Calculations on alpha-lithium oxide (3 GPa) with PET-MAD-S 1.6 (machine-learned potential) yield a volume of 7.7 Å³ per atom. In experiments on Li2O (Fm-3m) at ambient pressure, the volume is 8.18 Å³/atom (diffraction).

With DFT (LDA), we obtain for TaWMoAl (space group F-43m) a volume of 15.5 Å³ per atom.

Calculations on Ca2AsBr (space group R-3m) with DFT (LDA) yield a volume of 26.1 Å³ per atom.

Calculations on Se4SnZr (space group I-4, #82) with DFT-PBEsol yield a volume of 30.4 Å³ per atom.

Calculations on HgSeTeZn (space group R3m, #160) with DFT-PBEsol yield a volume of 28.3 Å³ per atom.

Calculations on alpha-aluminum with DFT-PBE yield a volume of 16.5 Å³ per atom. In experiments on it, the volume is 16.60 Å³/atom (diffraction).

With vdW-DF2, we obtain for niobium (space group Im-3m, #229) a volume of 19.3 Å³ per atom. Experiment gives Nb (Im-3m) a volume of 17.98 Å³/atom (diffraction).

With PBE+D3, we obtain for ClCsO3 (space group R3m, #160) a volume of 19.2 Å³ per atom. Measurements on it find a volume of 19.67 Å³/atom (298 K, diffraction).